Q: What does rev-vdW-DF2 give for WTaTe4 (space group P-6m2)?
A: The elastic tensor component C33 is 44.96 GPa, the elastic tensor component C44 is 18.26 GPa and the νH is 0.213.

Q: What does DFT (PBEsol) give for trigonal Cd2SrPSb (space group #156)?
A: The elastic tensor component C33 is 78.09 GPa and the elastic tensor component C44 is 21.45 GPa.

Task: estimate the DFT (PBEsol) result for Th2Cu (space group I4/mcm).
Answer: elastic tensor component C33 116.1 GPa, elastic tensor component C44 38.34 GPa, νH 0.320, polycrystalline longitudinal elastic wave velocity vl 3.260 km/s, polycrystalline transverse sound velocity 1.677 km/s and elastic-constant Debye temperature TD 192.8 K

Task: estimate the DFT (PBEsol) result for rhombohedral Al3In2As4Sb (space group #160).
Answer: elastic tensor component C33 117.1 GPa and elastic tensor component C44 26.94 GPa

Q: What does DFT (PBEsol) give for rhombohedral potassium silver copper oxide (KAgCu6O4) (space group #166)?
A: The elastic tensor component C33 is 72.47 GPa and the elastic tensor component C44 is 2.00 GPa.

Q: What does DFT (PBE) give for trigonal tantalum molybdenum nitride (TaMoN2) (space group #164)?
A: The elastic tensor component C33 is 763.1 GPa and the elastic tensor component C44 is 251.3 GPa.

Q: What does DFT (PBE) give for trigonal Pt-Cu-Al compound PtCuAl3 (space group #156)?
A: The elastic tensor component C33 is 286.3 GPa, the elastic tensor component C44 is 69.24 GPa, the νH is 0.262, the polycrystalline longitudinal elastic wave velocity vl is 5.527 km/s, the polycrystalline transverse sound velocity is 3.140 km/s and the elastic-constant Debye temperature TD is 414.3 K.

Task: estimate the PBE+D3(BJ) result for rhombohedral rubidium potassium tin oxide (RbKSn2O3) (space group #166).
Answer: elastic tensor component C33 56.61 GPa, elastic tensor component C44 9.22 GPa, highest phonon frequency at q = 0 for the cell used in the calculation 642.7 cm-1, νH 0.239, polycrystalline longitudinal elastic wave velocity vl 3.590 km/s and polycrystalline transverse sound velocity 2.102 km/s

Q: What does DFT-LDA give for GeSb2SeTe3 (space group R3m)?
A: The elastic tensor component C33 is 51.55 GPa, the elastic tensor component C44 is 34.92 GPa and the νH is 0.236.

Q: What does rev-vdW-DF2 give for trigonal GeBiSb3Te7 (space group #156)?
A: The elastic tensor component C33 is 45.44 GPa and the elastic tensor component C44 is 31.94 GPa.

Q: What does DFT (PBEsol) give for Al4GaB7N12 (space group P3m1)?
A: The elastic tensor component C33 is 695.1 GPa, the elastic tensor component C44 is 139.4 GPa, the highest phonon frequency at q = 0 for the cell used in the calculation is 1123 cm-1, the energy relative to the composition-weighted average of AlB2N3 and AlGa2N3 in their P3m1 forms is 57.53 meV/atom, the νH is 0.241 and the Vickers hardness (empirical model) is 25.40 GPa.

Task: estimate the DFT (PBE) result for rhombohedral ordered GeTe0.25Se0.75 (space group #160).
Answer: elastic tensor component C33 32.78 GPa, elastic tensor component C44 24.93 GPa, νH 0.241, polycrystalline longitudinal elastic wave velocity vl 3.397 km/s, polycrystalline transverse sound velocity 1.983 km/s and elastic-constant Debye temperature TD 223.7 K

Task: estimate the DFT (PBEsol) result for NiCuAl3 (space group P3m1).
Answer: elastic tensor component C33 292.3 GPa and elastic tensor component C44 86.82 GPa

Task: estimate the DFT (PBEsol) result for Zn2AsI (space group P3m1).
Answer: elastic tensor component C33 34.93 GPa and elastic tensor component C44 4.56 GPa

Q: What does DFT (PBE) give for trigonal WSi3C4 (space group #156)?
A: The elastic tensor component C33 is 506.6 GPa, the elastic tensor component C44 is 110.3 GPa, the νH is 0.227, the polycrystalline longitudinal elastic wave velocity vl is 8.387 km/s, the polycrystalline transverse sound velocity is 4.983 km/s and the elastic-constant Debye temperature TD is 735.8 K.

Q: What does DFT (PBE) give for tetragonal magnesium copper zirconium carbide (MgCu2ZrC2) (space group #123)?
A: The elastic tensor component C33 is 362.5 GPa, the elastic tensor component C44 is 48.80 GPa and the νH is 0.290.

Task: estimate the r2SCAN+D3(BJ)-ATM result for tetragonal La3Te2S (space group #139).
Answer: elastic tensor component C33 122.2 GPa, elastic tensor component C44 17.52 GPa, highest phonon frequency at q = 0 for the cell used in the calculation 290.8 cm-1, νH 0.295, polycrystalline longitudinal elastic wave velocity vl 4.059 km/s and polycrystalline transverse sound velocity 2.188 km/s

Q: What does DFT (PBEsol) give for CaAl2SnO6 (space group R-3)?
A: The elastic tensor component C33 is 170.5 GPa, the elastic tensor component C44 is 37.36 GPa, the highest phonon frequency at q = 0 for the cell used in the calculation is 633.7 cm-1, the νH is 0.263, the polycrystalline longitudinal elastic wave velocity vl is 7.154 km/s and the polycrystalline transverse sound velocity is 4.057 km/s.

Task: estimate the DFT (PBEsol) result for β-Sn3N4 (space group P63/m).
Answer: elastic tensor component C33 260.3 GPa, elastic tensor component C44 32.70 GPa, νH 0.380, Vickers hardness (empirical model) 4.583 GPa, polycrystalline longitudinal elastic wave velocity vl 5.137 km/s and polycrystalline transverse sound velocity 2.262 km/s
As measured, Sn3N4 (Fd-3m) has a Vickers hardness of 11 GPa (load 1 N).

Task: estimate the DFT (PBEsol) result for RuNi2Si6 (space group P-3m1).
Answer: elastic tensor component C33 297.5 GPa, elastic tensor component C44 52.79 GPa, νH 0.352, polycrystalline longitudinal elastic wave velocity vl 6.673 km/s, polycrystalline transverse sound velocity 3.193 km/s and elastic-constant Debye temperature TD 447.8 K

Task: estimate the DFT (PBE) result for trigonal Pt-Ni-Al compound PtNiAl3 (space group #156).
Answer: elastic tensor component C33 285.1 GPa, elastic tensor component C44 81.93 GPa, νH 0.266, polycrystalline longitudinal elastic wave velocity vl 5.770 km/s, polycrystalline transverse sound velocity 3.259 km/s and elastic-constant Debye temperature TD 436.2 K

Task: estimate the DFT (PBE) result for rhombohedral Al2NP (space group #160).
Answer: elastic tensor component C33 268.8 GPa and elastic tensor component C44 52.65 GPa

Q: What does DFT (PBEsol) give for trigonal ordered W0.5Mo0.5N (space group #156)?
A: The elastic tensor component C33 is 678.1 GPa and the elastic tensor component C44 is 49.92 GPa.

Q: What does GFN1-xTB (tight binding) give for rhombohedral B5N3As2 (space group #160)?
A: The elastic tensor component C33 is 606.1 GPa and the elastic tensor component C44 is 151.6 GPa.

Q: What does DFT (PBE) give for tetragonal tungsten iridium oxide (WIrO4) (space group #109)?
A: The elastic tensor component C33 is 396.1 GPa, the elastic tensor component C44 is 75.58 GPa and the νH is 0.365.

Q: What does DFT (PBE) give for MgZnSn2O6 (space group R3)?
A: The elastic tensor component C33 is 206.0 GPa, the elastic tensor component C44 is 42.70 GPa, the νH is 0.320, the polycrystalline longitudinal elastic wave velocity vl is 6.064 km/s, the polycrystalline transverse sound velocity is 3.121 km/s and the elastic-constant Debye temperature TD is 456.8 K.

Q: What does DFT (PBEsol) give for HfZr2N3 (space group P-3m1)?
A: The elastic tensor component C33 is 440.5 GPa, the elastic tensor component C44 is 206.8 GPa and the νH is 0.249.

Task: estimate the DFT (PBEsol) result for tetragonal WGeSi (space group #107).
Answer: elastic tensor component C33 456.6 GPa and elastic tensor component C44 177.7 GPa

Task: estimate the DFT (PBE) result for trigonal Hf-Zr-Ti-W compound HfZrTi2W8 (space group #156).
Answer: elastic tensor component C33 336.6 GPa and elastic tensor component C44 66.46 GPa

Task: estimate the DFT (PBE) result for tetragonal Ni-Ag-Sn compound Ni3Ag3Sn2 (space group #115).
Answer: elastic tensor component C33 122.1 GPa, elastic tensor component C44 52.73 GPa and νH 0.401

Q: What does r2SCAN meta-GGA give for tetragonal barium titanium ruthenium oxide (Ba2TiRuO6) (space group #123)?
A: The elastic tensor component C33 is 333.0 GPa and the elastic tensor component C44 is 115.7 GPa.